DFT results

Pd7Cu in I4/mmm by DFT (PBEsol) => elastic constant C33 248.0 GPa, elastic constant C44 85.26 GPa, Poisson's ratio (Hill average) 0.364, longitudinal speed of sound in a polycrystal 4.872 km/s, transverse speed of sound in a polycrystal 2.254 km/s, elastic Debye temperature 312.3 K
Ag₂NiCo in P-6m2 by DFT (PBEsol) => elastic constant C33 255.6 GPa, elastic constant C44 42.71 GPa, Poisson's ratio (Hill average) 0.339, longitudinal speed of sound in a polycrystal 4.827 km/s, transverse speed of sound in a polycrystal 2.380 km/s, elastic Debye temperature 332.4 K
TaW2N3 in R32 by hybrid DFT (HSE06) => elastic constant C33 786.2 GPa, elastic constant C44 172.2 GPa, Poisson's ratio (Hill average) 0.279, longitudinal speed of sound in a polycrystal 6.532 km/s, transverse speed of sound in a polycrystal 3.614 km/s, elastic Debye temperature 552.1 K
Ru₅MnSi₄ in P4/mmm by DFT (PBEsol) (remark: not the ground state) => elastic constant C33 456.3 GPa, elastic constant C44 87.71 GPa, largest spin moment on one atom 3.248 μB, Poisson's ratio (Hill average) 0.308, longitudinal speed of sound in a polycrystal 6.835 km/s, transverse speed of sound in a polycrystal 3.599 km/s
Sn₄Pd₃Co in P-3m1 by DFT (PBEsol) => elastic constant C33 220.4 GPa, elastic constant C44 72.55 GPa, Poisson's ratio (Hill average) 0.342, longitudinal speed of sound in a polycrystal 4.468 km/s
ZrNbSTe₃ in P3m1 by r²SCAN+rVV10 => elastic constant C33 39.41 GPa, elastic constant C44 14.86 GPa, Poisson's ratio (Hill average) 0.226
Mg₂TaTi₃C₂ in P3m1 by DFT (r2SCAN) => elastic constant C33 191.2 GPa, elastic constant C44 41.69 GPa, Poisson's ratio (Hill average) 0.249, longitudinal speed of sound in a polycrystal 6.096 km/s, transverse speed of sound in a polycrystal 3.522 km/s, elastic Debye temperature 467.3 K
PbCaTe₂ in P4/mmm by DFT (r2SCAN) => elastic constant C33 102.9 GPa, elastic constant C44 15.38 GPa, Poisson's ratio (Hill average) 0.250, longitudinal speed of sound in a polycrystal 3.482 km/s, transverse speed of sound in a polycrystal 2.010 km/s, elastic Debye temperature 205.3 K
MoAg₂Te₄ in I-42m by rev-vdW-DF2 => elastic constant C33 29.49 GPa, elastic constant C44 12.56 GPa, Poisson's ratio (Hill average) 0.261
Al₅Cu₂Ti in I4/mmm by DFT (r2SCAN) => elastic constant C33 169.8 GPa, elastic constant C44 101.0 GPa, Poisson's ratio (Hill average) 0.253, longitudinal speed of sound in a polycrystal 7.024 km/s, transverse speed of sound in a polycrystal 4.041 km/s, elastic Debye temperature 551.1 K
Cu₃LuP₂ in P-3m1 by DFT (PBEsol) => elastic constant C33 168.7 GPa, elastic constant C44 37.65 GPa, Poisson's ratio (Hill average) 0.391, longitudinal speed of sound in a polycrystal 4.521 km/s, transverse speed of sound in a polycrystal 1.912 km/s, elastic Debye temperature 266.9 K
Pt4Cd3Al in I4/mmm by optPBE-vdW => elastic constant C33 202.3 GPa, elastic constant C44 55.16 GPa, transverse speed of sound in a polycrystal 1.868 km/s, elastic Debye temperature 242.8 K
calcium nickel nitride (CaNiN) in P4₂/mmc by DFT (LDA) => elastic constant C33 156.3 GPa, elastic constant C44 46.22 GPa, Poisson's ratio (Hill average) 0.290, longitudinal speed of sound in a polycrystal 6.891 km/s, transverse speed of sound in a polycrystal 3.748 km/s, elastic Debye temperature 517.3 K
CaLi₂GeSe₄ in I-42m, on the lattice of Li2PbGeSe4 by DFT (PBEsol) => elastic constant C33 36.43 GPa, elastic constant C44 17.68 GPa, Poisson's ratio (Hill average) 0.309, longitudinal speed of sound in a polycrystal 3.656 km/s, transverse speed of sound in a polycrystal 1.924 km/s, elastic Debye temperature 224.5 K
Zr2SnS2Se4 in P3m1 by rVV10 => elastic constant C33 39.86 GPa, elastic constant C44 8.26 GPa, Poisson's ratio (Hill average) 0.262
TiMo₄SSe₉ in P3m1 by r²SCAN+rVV10 => elastic constant C33 40.88 GPa, elastic constant C44 14.47 GPa, Poisson's ratio (Hill average) 0.225
Bi₄Sc₅S in I4/mmm by DFT (r2SCAN) => elastic constant C33 146.1 GPa, elastic constant C44 29.85 GPa, Poisson's ratio (Hill average) 0.252, longitudinal speed of sound in a polycrystal 4.076 km/s, transverse speed of sound in a polycrystal 2.346 km/s, elastic Debye temperature 264.0 K
Fe₄W in I4/m by DFT (PBEsol) (remark: doubtful) => elastic constant C33 417.3 GPa, elastic constant C44 192.3 GPa, Poisson's ratio (Hill average) 0.312, longitudinal speed of sound in a polycrystal 6.353 km/s, transverse speed of sound in a polycrystal 3.322 km/s, elastic Debye temperature 496.2 K
TiTa₂SiC₄ in P3m1 by DFT (PBEsol) => elastic constant C33 231.1 GPa, elastic constant C44 57.96 GPa, Poisson's ratio (Hill average) 0.362, longitudinal speed of sound in a polycrystal 5.945 km/s, transverse speed of sound in a polycrystal 2.763 km/s, elastic Debye temperature 397.1 K
InY₄S₃ in I4/mmm by DFT (PBEsol) => elastic constant C33 211.6 GPa, elastic constant C44 30.71 GPa, Poisson's ratio (Hill average) 0.257, longitudinal speed of sound in a polycrystal 5.288 km/s, transverse speed of sound in a polycrystal 3.024 km/s, elastic Debye temperature 354.4 K
Rb2CdTiO4 in I-4 by DFT (r2SCAN) => elastic constant C33 41.33 GPa, elastic constant C44 18.66 GPa, Poisson's ratio (Hill average) 0.360, longitudinal speed of sound in a polycrystal 3.898 km/s, transverse speed of sound in a polycrystal 1.825 km/s, elastic Debye temperature 230.9 K
Pt₃YB₂ in P6/mmm by DFT (PBEsol) => elastic constant C33 347.0 GPa, elastic constant C44 97.32 GPa, Poisson's ratio (Hill average) 0.313, longitudinal speed of sound in a polycrystal 5.079 km/s, transverse speed of sound in a polycrystal 2.649 km/s, elastic Debye temperature 367.6 K
NiLuC₂ in P4/nmm by hybrid DFT (HSE06) => elastic constant C33 399.4 GPa, elastic constant C44 74.49 GPa, Poisson's ratio (Hill average) 0.277, longitudinal speed of sound in a polycrystal 5.691 km/s, transverse speed of sound in a polycrystal 3.159 km/s, elastic Debye temperature 472.1 K [experimental value: NiLuC2 (monoclinic CDW superstructure, Cm): Debye temperature 500 K (single crystal, calorimetric, low temperature specific heat)]
ytterbium orthovanadate (YbVO₄) in I4₁/amd by DFT (PBEsol) => elastic constant C33 333.5 GPa, elastic constant C44 49.38 GPa, Poisson's ratio (Hill average) 0.332, longitudinal speed of sound in a polycrystal 6.038 km/s, transverse speed of sound in a polycrystal 3.030 km/s, elastic Debye temperature 435.0 K
SnInSc₄C₂ in P-6m2, on the lattice of Ti4InSnC2 by DFT (PBEsol) => elastic constant C33 372.1 GPa, elastic constant C44 96.60 GPa, Poisson's ratio (Hill average) 0.318, longitudinal speed of sound in a polycrystal 7.199 km/s, transverse speed of sound in a polycrystal 3.718 km/s, elastic Debye temperature 506.9 K
Al₄Pt₂Mo in R-3m, on the lattice of CrPt2Al4 by DFT (PBEsol) => elastic constant C33 297.6 GPa, elastic constant C44 70.25 GPa, Poisson's ratio (Hill average) 0.316, longitudinal speed of sound in a polycrystal 5.598 km/s, transverse speed of sound in a polycrystal 2.903 km/s, elastic Debye temperature 391.3 K
Mo₂Ta₃CN₄ in P3m1 by DFT (r2SCAN) => elastic constant C33 827.6 GPa, elastic constant C44 209.1 GPa, Poisson's ratio (Hill average) 0.229, longitudinal speed of sound in a polycrystal 7.302 km/s, transverse speed of sound in a polycrystal 4.327 km/s, elastic Debye temperature 649.8 K
Y2Pt3PdSn2 in P3m1 by DFT (r2SCAN) => elastic constant C33 186.3 GPa, elastic constant C44 50.71 GPa, Poisson's ratio (Hill average) 0.323, longitudinal speed of sound in a polycrystal 4.250 km/s, transverse speed of sound in a polycrystal 2.173 km/s, elastic Debye temperature 266.3 K
BiAlRbH in P3m1 by DFT (r2SCAN) => elastic constant C33 29.18 GPa, elastic constant C44 14.62 GPa, Poisson's ratio (Hill average) 0.232, longitudinal speed of sound in a polycrystal 3.125 km/s, transverse speed of sound in a polycrystal 1.847 km/s, elastic Debye temperature 200.2 K
HgGeSe in P3m1 by rev-vdW-DF2 => elastic constant C33 19.20 GPa, elastic constant C44 10.66 GPa, Poisson's ratio (Hill average) 0.334, longitudinal speed of sound in a polycrystal 1.938 km/s, transverse speed of sound in a polycrystal 0.967 km/s, elastic Debye temperature 109.5 K
AlW₆Mo in R-3m by hybrid DFT (HSE06) => elastic constant C33 510.9 GPa, elastic constant C44 126.8 GPa, Poisson's ratio (Hill average) 0.299, longitudinal speed of sound in a polycrystal 5.397 km/s, transverse speed of sound in a polycrystal 2.890 km/s, elastic Debye temperature 384.5 K
IrCoSi₄ in P4/mmm by DFT (PBEsol) => elastic constant C33 264.9 GPa, elastic constant C44 79.94 GPa, Poisson's ratio (Hill average) 0.360, longitudinal speed of sound in a polycrystal 6.004 km/s, transverse speed of sound in a polycrystal 2.807 km/s, elastic Debye temperature 392.1 K